Calculated properties

With vdW-DF2, we obtain for neutral Csᵢ in Cl₆Cs₂Sn (space group P3̄m1, No. 164) (27-atom host supercell) (remark: doubtful: the moment doesn't fit the electron count, so bands are partly filled on this k-mesh) a calculated largest Eg near the Fermi energy of 2.414 eV and a calculated energy separation between the highest filled and lowest empty states of 0.000 eV. Experiment gives undoped Cl6Cs2Sn (vacancy-ordered double perovskite, Fm-3m) a band gap of 3.9 eV.
With HSE06, we obtain for neutral Mgᵢ in ordered Mg₀.₂Cd₀.₂Zn₀.₆O (space group Cm, No. 8) (30-atom host supercell) a calculated largest Eg near the Fermi energy of 1.517 eV and a calculated energy separation between the highest filled and lowest empty states of 1.517 eV.
With r²SCAN, we obtain for Ag₂GeS₃ (space group Cc, No. 9) a calculated largest Eg near the Fermi energy of 0.879 eV and a calculated energy separation between the highest filled and lowest empty states of 0.879 eV. In the lab, Ag2GeS3 (Cmc21) shows a band gap of 2.04 eV (powder, UV-vis diffuse reflectance).
With BEEF-vdW, we obtain for Si(C) in β-C₂CdO₄ (doped with 12.5% silicon) a calculated largest Eg near the Fermi energy of 2.887 eV and a calculated energy separation between the highest filled and lowest empty states of 2.887 eV.
With r2SCAN+rVV10, we obtain for neutral Zn(Hg) in ordered Hg₀.₅Zn₀.₅Te (space group Pna2₁, No. 33) (32-atom host supercell) a calculated largest Eg near the Fermi energy of 0.653 eV and a calculated energy separation between the highest filled and lowest empty states of 0.653 eV.
Calculations on neutral Oᵢ in Ca₂H₆LiTc (space group Fm3̄m, No. 225) (40-atom host supercell) with HSE06 yield a calculated largest Eg near the Fermi energy of 2.994 eV and a calculated energy separation between the highest filled and lowest empty states of 2.994 eV.
With r²SCAN, we obtain for Hf substituting for Sc in ScSi2TaO8 (space group I-4) (1 in 4) a calculated largest Eg near the Fermi energy of 3.768 eV and a calculated energy separation between the highest filled and lowest empty states of 0.000 eV.
Calculations on ordered Mg₀.₄Zn₀.₆S₀.₄Te₀.₆ (space group Cm, No. 8) with HSE06 yield a calculated largest Eg near the Fermi energy of 1.616 eV and a calculated energy separation between the highest filled and lowest empty states of 1.616 eV.
Calculations on neutral V(N) (site 4 of 8) in ordered Sc₀.₁₂₅Ga₀.₁₂₅Al₀.₇₅N (space group Pm, No. 6) (32-atom host supercell) with r²SCAN yield a calculated largest Eg near the Fermi energy of 2.248 eV and a calculated energy separation between the highest filled and lowest empty states of 0.000 eV.
With r2SCAN+rVV10, we obtain for P substituting for Se (site 2 of 2) in Mo4S3Se2Te3 (space group Pm) (1 in 4) a calculated largest Eg near the Fermi energy of 0.242 eV and a calculated energy separation between the highest filled and lowest empty states of 0.000 eV.
With HSE06, we obtain for ordered CsNa₀.₅Li₁.₅As (space group Pm, No. 6) a calculated largest Eg near the Fermi energy of 1.136 eV and a calculated energy separation between the highest filled and lowest empty states of 1.136 eV.
Calculations on S(O) (4-fold site) in O₆Ta₃Ti (space group R3̄, No. 148) (on 1 of 24 sublattice sites) with r²SCAN yield a calculated largest Eg near the Fermi energy of 0.597 eV and a calculated energy separation between the highest filled and lowest empty states of 0.597 eV.
Calculations on CoK₂N₆NaO₁₂ (space group Fm3̄, No. 202) with PBEsol yield a calculated largest Eg near the Fermi energy of 2.610 eV and a calculated energy separation between the highest filled and lowest empty states of 2.610 eV.
Calculations on Si(P) (site 4 of 7) in Ga₄In₃P₇ (space group R3m, No. 160) (doped with 4.76% silicon) with HSE06 yield a calculated largest Eg near the Fermi energy of 1.450 eV and a calculated energy separation between the highest filled and lowest empty states of 0.000 eV.
Calculations on HgSe₃Zn₂ (space group Cc, No. 9) with HSE06 yield a calculated largest Eg near the Fermi energy of 1.390 eV and a calculated energy separation between the highest filled and lowest empty states of 1.390 eV.
Calculations on MgZnO2 (space group P63mc) with DD-PBE0 yield a calculated largest Eg near the Fermi energy of 4.515 eV and a calculated energy separation between the highest filled and lowest empty states of 4.515 eV. Experimentally, MgZnO2 (alloy, P63mc) has a band gap of 4.5 eV (film).